Simulation summary

Hf2Al3 (Fdd2, orthorhombic) | r2SCAN+rVV10 | modulus of rigidity 77 GPa | Young's modulus 192 GPa
Mn2Fe(CN)6 (P-31m), interstitial Mg | r²SCAN (remark: with one Mn atom pushed out of its site, with the framework broken) | Eb of one added Mg atom -0.42 eV
Ti2NbPd (P4/mmm, tetragonal), (110) slab | r²SCAN | E_surf 2.11 J m-2
Sb2TeO6 (C2/c, monoclinic) | HSE06 | cell volume per atom 17.2 Å^3/atom
Er3InS6 (Cmc21, orthorhombic) | HSE06 (remark: 4f levels left out) | theoretical Eg^dir 3.18 eV | theoretical Eg (with SOC) 2.97 eV
Tl2Ag2GeTe4 (Fmm2), (010) surface | r²SCAN | E_surf 0.13 J m-2
cubic zinc telluride | HSEsol | cell volume per atom 28.0 Å^3/atom [experiment: volume = 28.22 Å³/atom (diffraction)]
antiperovskite Ca3TlN | r²SCAN | cell volume per atom 23.7 Å^3/atom
Ce2Ru3Ir3B4 (P2/m, monoclinic) | r²SCAN | cell volume per atom 13.3 Å^3/atom
Ba2Ti3Ta4O18 (P21/c, monoclinic) | r²SCAN | density 6.92 g/cm3 | E_compound − E_competing phases 1 meV per atom | atomization energy per atom 7.04 eV per atom
perovskite lanthanum lutetium oxide, (100) slab | HSE06, as a correction to r2SCAN | EA (HSE06) 0.11 eV | ionisation potential at the HSE06 level 6.48 eV
Ba3Cu4Sb4 (Immm, orthorhombic), (411) slab | r²SCAN | WF 3.33 eV
bismuth orthoborate (P21/c, monoclinic), (010) slab, against: water | band alignment (HSE06, as a correction to r2SCAN+rVV10) (remark: about 1.0 eV less on a face of like energy) | E(O₂/H₂O) − EV (HSE06, pH 7) 1.23 eV | limiting margin by which the HSE06 band edges straddle the water redox potentials at pH 7 1.23 eV
ZrCuSn (Pnma, orthorhombic), (210) slab | r²SCAN | E_surf 1.48 J m-2
PtPb2 (I4/mcm, tetragonal) | r²SCAN | B0 83 GPa
Sr3PtZn2 (Pnma, orthorhombic), neutral platinum monovacancy (V_Pt), Pt-rich limit | r²SCAN | defect formation enthalpy ΔHf 2.14 eV
perovskite-type YRh3B | r²SCAN | modulus of rigidity 93 GPa | Young's modulus 241 GPa
Sc2ZrTi2N6 (Cmcm, orthorhombic) | r²SCAN | B0 213 GPa
VMnCoGa (P-43m, cubic), (111) slab | r²SCAN | E_surf 2.21 J m-2
Y3ScO6 (R-3, rhombohedral) | r²SCAN | magnetization M 0.00 μB/atom
CrB-type SrSi (Cmcm) | r2SCAN+rVV10 | cell volume per atom 27.4 Å^3/atom [experiment: volume = 27.64 Å³/atom (diffraction)]
rock-salt scandium nitride (Fm-3m, cubic) | r²SCAN | density 4.30 g/cm3 | atomization energy per atom 6.59 eV per atom [experiment: density = 4.21 g/cm³ (cubic, theoretical (fully dense) density), cohesive energy = 6.7 eV per atom (rock-salt)]
Ti2Mn3Si (P63/mmc, hexagonal), (20-23) slab | r²SCAN | E_surf 2.32 J m-2
Pb2Ta2O7 (Cmc21), (010) surface | HSE06, as a correction to r2SCAN | EA (HSE06) 3.16 eV | HSE06 ionisation potential (IP) for the lowest-energy facet 7.27 eV
Sc8In7HfF48 (R-3, rhombohedral) | r²SCAN (remark: the magnetic order is undecided) | magnetization M 0.02 μB/atom
Na2CdSiO4 (Pc, monoclinic) | r²SCAN | density 3.79 g/cm3 | E_compound − E_competing phases 6 meV per atom | atomization energy per atom 4.63 eV per atom
thenardite-type cadmium orthosilicate, spin-paired calculation | r²SCAN | cell volume per atom 12.5 Å^3/atom
Mg4Ta6O19 (I23) | r2SCAN+rVV10 | density 7.22 g/cm3 | E_compound − E_competing phases 213 meV per atom | atomization energy per atom 6.77 eV per atom
ilmenite-type zinc metastannate, neutral zinc monovacancy (V_Zn), Zn-rich limit | r²SCAN | defect formation enthalpy ΔHf 7.08 eV
PdPt3 (I4/mmm), (213) surface | r²SCAN | E_surf 1.83 J m-2
Sm2ErGa2 (P4/mbm, tetragonal) | r²SCAN | modulus of rigidity 39 GPa | Young's modulus 98 GPa
CeIr3B2 (P6/mmm, hexagonal) | r²SCAN (remark: the magnetic order is undecided) | largest atom-resolved magnetic moment 0.86 Bohr magnetons | Js 0.12 T | absolute DOS spin polarization at EF 14 % | energy advantage of parallel spin alignment over the best alternative arrangement 2 meV per magnetic atom